1. Al10 Mo1 Ni1 (R-3, #148), Co on the Ni site (CoNi), 1 in 4: DFT-PBEsol D(E) averaged from about 0.4 eV below to about 0.4 eV above EF 0.495 states/eV per atom
2. Mn2 Pd7 Sn3 (I4/mmm, #139), neutral Pd monovacancy (VPd) (next to 8 Pd and 6 Sn), 24-atom cell: DFT (r2SCAN) average nearest-neighbor outward relaxation at the defect site -0.026 Å, maximum displacement of a host atom from its unrelaxed position 0.051 Å
3. orthorhombic SiS2 (Ibam, #72), Li on the Si site (LiSi), 1 in 12: HSE06+D3(BJ) (remark: doubtful: it includes the strain energy of another functional's geometry) substitutional energy 2.2 eV
4. stannite-type Cu2ZnGeS4, Ag on the Ge site (AgGe), 1 in 4: DFT-PBEsol calculated HOMO-LUMO gap 0.000 eV
5. Mg1 O6 Pt3 (Cmmm, #65), Na on the Mg site (NaMg), 1 in 6: optB88-vdW (remark: doubtful: it includes the strain energy of another functional's geometry) substitutional energy 2.6 eV
6. ordered Zn0.5Cd2.5BeS2Te2 (Cm, #8): hybrid DFT (HSE06) formation energy per atom -0.6 eV atom⁻¹
7. Mg2Pt4Pd2B (I4/mmm), (101) surface, 4.6 Å film: DFT (r2SCAN) WF 5.3 eV
8. Mn1 Ni4 P3 Y2 (P-4m2, #115): HSE03 largest local spin magnetic moment μ_spin 3.971 Bohr magnetons
9. Hf2 In1 N1 (R3m, #160), neutral Hf-on-In antisite defect (HfIn), 28-atom cell, from the pure elements: DFT (r2SCAN) formation energy E_f 0.8 eV
10. Sb3 Se4 (R-3m, #166), neutral Sb monovacancy (VSb) (site 1 of 2), 49-atom cell: HSE06+D3(BJ) D(E) averaged from about 0.4 eV below to about 0.4 eV above EF 0.268 states/eV per atom
11. Ir3 Mn1 (P6_3/mmc, #194): vdW-DF2 (remark: not the ground state) D(E) averaged from about 0.4 eV below to about 0.4 eV above EF 1.219 states/eV per atom, spin polarization ratio near the Fermi energy 45.39 %, largest local spin magnetic moment μ_spin 2.467 Bohr magnetons
12. Sn3Ge2Si (Cm): hybrid DFT (HSE06) calculated lowest direct band-gap energy E_dir 0.395 eV
13. C1 Cd1 N2 (R-3m, #166): DFT (LDA) cell volume per atom 13 Å3/atom [experiment: volume = 13.10 Å³/atom (diffraction)]
14. perovskite CaFeO3(100) (Pnma, #62), 5.3 Å film: r²SCAN+rVV10 net magnetization 0.8 μ_B/atom
15. Ba7 Ca1 Sr4(10-10) (P-3m1, #164), 5.8 Å film: BEEF-vdW WF 2.5 eV
16. Ag1 In5 Sb1 (I4mm, #107): HSE12s D(E) averaged from about 0.2 eV below to about 0.2 eV above EF 0.424 states/eV per atom
17. YAgAl (P3m1), Cu substituting for Ag, 1 in 18: DFT (r2SCAN) length of lattice vector a 4.597 Å, length of lattice vector c 7.053 Å, ⟨dNN⟩ (dopant site, 3-fold coordination) 2.586 Å, ΔV/V (per-atom volumes) -0.468 %
18. Al1 Cu1 Ni6 (C2/m, #12): N12 calculated band gap Eg 0.0 eV
19. Mg2TaPd9 (P4/mmm), neutral N interstitial, 24-atom cell, from the pure elements: DFT (r2SCAN) formation energy E_f 1.0 eV
20. Ag1 Au3 Bi2 In2 (Pmmm, #47): DFT (r2SCAN) D(E) averaged from about 0.4 eV below to about 0.4 eV above EF 0.382 states/eV per atom
21. Se5 Ti3 (P-1, #2), neutral Se monovacancy (VSe) (site 4 of 5), 32-atom cell, Ti-rich: DFT-PBEsol formation energy E_f 1.4 eV
22. O6 Pt2 Sn1 (C2/m, #12): rVV10 cell volume per atom 13 Å3/atom
23. Sr2La2O5 (Cmce), Hf substituting for La, 1 in 8: TM calculated width of the largest electronic gap close to EF 2.695 eV, calculated HOMO-LUMO gap 0.435 eV
24. Ag1 Cu2 Mg1(100) (I4/mmm, #139), 3.8 Å film: DFT (r2SCAN) WF 4.0 eV